{"formula": "rock-salt CdS", "sg": "Fm-3m", "case": "started as Pmmn", "xc": "PBE+D3(BJ)", "calculated E_gap [eV]": 0.24, "expt.": "CdS (hexagonal (greenockite)): band gap = 2.42 eV (direct)"}
{"formula": "Ru3Rh2NiAl6", "sg": "Immm, orthorhombic", "case": "shear strain of +3% between the [001] and [100] directions", "xc": "GGA-PBE", "calculated E_gap [eV]": 0.00}
{"formula": "ordered W0.5Mo0.5O3", "sg": "Cmmm, orthorhombic", "case": "at 10 gigapascals", "xc": "WC", "remark": "doubtful: the gap is so narrow that the bands may be crossed or inverted", "calculated E_gap [eV]": 0.03}
{"formula": "Cd5S2Se2Te", "sg": "I-4m2, tetragonal", "case": "under uniaxial strain of -1.5% in the [001] direction", "xc": "optB88-vdW", "calculated E_gap [eV]": 0.46}
{"formula": "FeRh2Ni", "sg": "P-6m2, hexagonal", "case": "constrained to the FeCo2Ni lattice", "xc": "GGA-PBE", "calculated E_gap [eV]": 0.00}
{"formula": "WSSe", "case": "2D sheet, uniaxial strain εxx = +4%, x ∥ shortest lattice vector", "xc": "r²SCAN", "calculated E_gap [eV]": 1.47}
{"formula": "Al4O5", "sg": "Cmcm", "case": "at 5 GPa", "xc": "HSE06@PBE", "calculated E_gap [eV]": 1.67}
{"formula": "brannerite-type CdV2O6", "sg": "C2/m", "case": "+2% biaxial strain in the (010) plane", "xc": "revPBE", "calculated E_gap [eV]": 2.31}
{"formula": "Cd6SeTe5", "sg": "P3m1, trigonal", "xc": "optB88-vdW", "calculated E_gap [eV]": 0.35}
{"formula": "laurionite (HPbOCl)", "case": "shear strain of +2.25% between the [001] and [010] directions", "xc": "HSE06@PBE", "calculated E_gap [eV]": 4.33}
{"formula": "ScBi2SbTe6", "sg": "R3m", "case": "+1.2% biaxial strain in the (0001) plane", "xc": "LDA", "calculated E_gap [eV]": 0.39}
{"formula": "ordered W0.5Mo0.5S2", "sg": "P-6m2, hexagonal", "case": "at 4.5 gigapascals", "xc": "B3LYP", "calculated E_gap [eV]": 1.67, "expt.": "W0.5Mo0.5S2 (alloy, P63/mmc) at ambient pressure: band gap = 1.4 eV (photoluminescence at ambient conditions)"}
{"formula": "ordered Ge0.2Si0.8C", "sg": "I-4, tetragonal", "xc": "GGA-PBEsol", "calculated E_gap [eV]": 1.36}
{"formula": "MgC12", "case": "2D sheet", "xc": "GGA-PBE", "calculated E_gap [eV]": 0.00}
{"formula": "TaWTe4", "sg": "P-6m2, hexagonal", "xc": "PW91", "calculated E_gap [eV]": 0.00}
{"formula": "MgCd2S3", "sg": "P6_3mc, hexagonal", "case": "(10-10) plane strained biaxially by +2%, remaining dimensions unchanged", "xc": "HSE06@PBE", "calculated E_gap [eV]": 2.32}
{"formula": "Mg2SnGeO6", "sg": "R3, rhombohedral", "xc": "r2SCAN0", "calculated E_gap [eV]": 6.41}
{"formula": "CuO", "sg": "Fm-3m, cubic", "case": "at 4 gigapascals", "xc": "GGA-PBE", "calculated E_gap [eV]": 0.00}
{"formula": "PbSnO2", "sg": "P4mm, tetragonal", "case": "+1.2% equibiaxial strain in (001)", "xc": "rev-vdW-DF2", "calculated E_gap [eV]": 0.86}
{"formula": "Ta5WN6", "sg": "Pmm2, orthorhombic", "xc": "r²SCAN", "calculated E_gap [eV]": 0.00}
{"formula": "ordered Ga0.375Al0.625As", "sg": "P3m1, trigonal", "xc": "GGA-PBE", "calculated E_gap [eV]": 0.80}
{"formula": "Be5ZnO6", "sg": "Cm, monoclinic", "case": "+2% equibiaxial strain in (001)", "xc": "HSE06@PBE", "calculated E_gap [eV]": 5.90}
{"formula": "AgInS2", "sg": "I-42d, tetragonal", "case": "constrained to the AgGaS2 lattice", "xc": "GGA-PBE", "calculated E_gap [eV]": 0.49, "expt.": "unstrained AgInS2 (chalcopyrite, I-42d): band gap = 1.9 eV (298 K, low-temperature form)"}
{"formula": "zinc-blende AlAs", "case": "under uniaxial strain of -1.2% in the [001] direction", "xc": "PBE0@PBE", "calculated E_gap [eV]": 2.67, "expt.": "unstrained AlAs (F-43m): band gap = 2.17 eV (300 K)"}